When γ-CuI (space group F-43m) is calculated with PBE0, the Debye temp. is 177 K. When it is measured, the Debye temperature is 181 K (zincblende).
When half-Heusler NiMnSb is calculated with r2SCAN0, the Debye temp. is 321 K. Experimentally, it has a Debye temperature of 312 K (bulk, from wave vector dependent scattering, inelastic neutron scattering).
When hcp Y (space group P63/mmc) is calculated with HSE06 hybrid DFT, the Debye temp. is 272 K. Experimentally, Y (P63/mmc) has a Debye temperature of 219 K (hcp, 298 K, diffraction, X-ray Debye-Waller factors).
We ran B3LYP on wurtzite InN and found that its Debye temp. is 403 K. Experimentally, it has a Debye temperature of 674 K (300 K).
We ran HSE06 hybrid DFT on Rh$_{3}$Hf (space group Pm$\bar{3}$m) and found that its Debye temp. is 430 K. Experimentally, it has a Debye temperature of 400 K (Cu3Au type, calorimetric, annealed 3 h at 1700 °C, low-temperature specific heat).
When LaIn3 (space group Pm-3m) is calculated with HSEsol, the Debye temp. is 232 K. Measurements on it find a Debye temperature of 194 K (calorimetric, specific heat at 1.5-4.2 K).
When AlLiO$_{2}$ (space group P4$_{1}$2$_{1}$2) is calculated with r2SCANh, the Debye temp. is 697 K. When AlLiO2 (phase not stated) is measured, the Debye temperature is 676 K (calorimetric, low-temperature heat capacity).
When NiYSi$_{3}$ (space group Cmmm) is calculated with r2SCANh, the Debye temp. is 590 K. Measurements on it find a Debye temperature of 466 K (orthorhombic Cmmm, single crystal, calorimetric, thermal relaxation calorimetry).
We ran HSE06 hybrid DFT on galena (PbS) and found that its Debye temp. is 233 K. Measurements on it find a Debye temperature of 227 K (cubic, single crystal).
When spinel Cr$_{2}$HgSe$_{4}$ is calculated with HSE06+D3 (remark: D3 may have made this false), the Debye temp. is 247 K. Measurements on it find a Debye temperature of 540 K (spinel, high temperature range).
We ran HSE06+D3 on stibnite Sb$_{2}$S$_{3}$ (space group Pnma) and found that its Debye temp. is 250 K. In the lab, it shows a Debye temperature of 310 K (orthorhombic).
When AlNdGe (space group I4$_{1}$md) is calculated with PBE0, the Debye temp. is 369 K.
When RbC8 (space group Fddd) is calculated with HSE06 hybrid DFT, the Debye temp. is 758 K. Experiment gives it a Debye temperature of 361.9 K (calorimetric, low-temperature calorimetry).
When cubic TaKO$_{3}$ is calculated with HSE06 hybrid DFT, the Debye temp. is 625 K. Experimentally, it has a Debye temperature of 311 K (single crystal).
When skutterudite EuRu₄Sb₁₂ is calculated with HSE06+D3 (remark: perhaps far from converged in the k-mesh), the Debye temp. is 294 K. In experiments on it, the Debye temperature is 262 K (filled skutterudite, single crystal, calorimetric, with separate Einstein mode).
When ZB InP is calculated with HSEsol, the Debye temp. is 312 K. As measured, InP (F-43m) has a Debye temperature of 321 K (zincblende, 0 K).